Calculated properties

| crystal | symmetry | case | theory | remark | average volume per atom [Å³/atom] | measured |
|---|---|---|---|---|---|---|
| Cr-Pd compound CrPd$_3$ | I4/mmm | -1.6% equibiaxial strain in (001) | r²SCAN | doubtful | 15 | - |
| FeNbF$_6$ (iron niobium fluoride) | Fm$\bar{3}$m | at 3 gigapascals | rVV10 | - | 16 | FeNbF6 (R-3) at ambient pressure: volume 14.92 Å³/atom (diffraction) |
| tetragonal manganese dihydride (MnH2) | I4/mmm | pressurized to 15 GPa | MS-B86bl | not the ground state | 5 | - |
| PdPt$_2$CoGe$_2$ (palladium platinum cobalt germanide) | P$\bar{6}$m2 | - | GGA-PBEsol | - | 14 | - |
| Sc3RhCu2Al3 | P-62m | - | GGA-PBEsol | - | 17 | - |
| Fe-Pd compound FePd$_5$ | P4/mmm | - | r²SCAN | - | 15 | - |
| SbInO$_3$ | Pnma | - | HSE | - | 13 | - |
| Fe6AlGaB | P-6 | no spin | r²SCAN | - | 10 | - |
| CClN | R3m | - | r2SCAN+D3(BJ) | - | 19 | CClN (Pmmn): volume 21.63 Å³/atom (diffraction) |
| Si$_3$C$_4$ | C2/m | - | GFN1-xTB (tight binding) | - | 11 | - |
| SnCaC$_2$O$_6$ | R$\bar{3}$ | - | HSE | - | 13 | - |
| BeZn$_6$Te$_7$ (beryllium zinc telluride) | R3 | - | PET-OMAD-S (machine-learned potential) | - | 27 | - |
| Ba$_2$Cd$_4$InSi$_3$ (barium cadmium indium silicide) | P$\bar{4}$m2 | - | r²SCAN | - | 25 | - |
| Cr-Cu compound CrCu$_4$ | P$\bar{1}$ | - | PET-OMat-S (machine-learned potential) | not the ground state | 12 | - |
| VN$_4$ (vanadium nitride) | P$\bar{1}$ | - | r2SCAN+D3(BJ) | not the ground state | 8 | - |
| MgB$_2$GeN$_4$ | I$\bar{4}$2m | - | SG4 | - | 8 | - |
| CoReAs$_2$ (cobalt rhenium arsenide) | P6$_3$/mmc | - | r2SCAN-L | - | 15 | - |
| ZrAg3 | Pm-3m | - | TM | - | 19 | - |
| Hg$_3$Be$_3$SeTe$_5$ | P3m1 | - | MS-B86bl | - | 28 | - |
| Pb$_5$C$_2$Ge$_3$ | R3m | - | r²SCAN | - | 27 | - |
| CaAlBSnO$_6$ | R3 | - | GGA-PBEsol | - | 12 | - |
| Pt-Pd-Ni compound Pt$_2$PdNi$_4$ | C2/m | antiferromagnetic order between adjacent (010) planes | GGA-PBEsol | doubtful: a label or description may not fit the structure that was computed | 12 | - |
| NaCs$_2$SbO$_4$ | I$\bar{4}$ | at 1 gigapascals | HSE | - | 21 | - |
| Au-Ag compound Au$_4$Ag$_5$ | I4/mmm | - | SevenNet-0 (machine-learned potential) | - | 18 | - |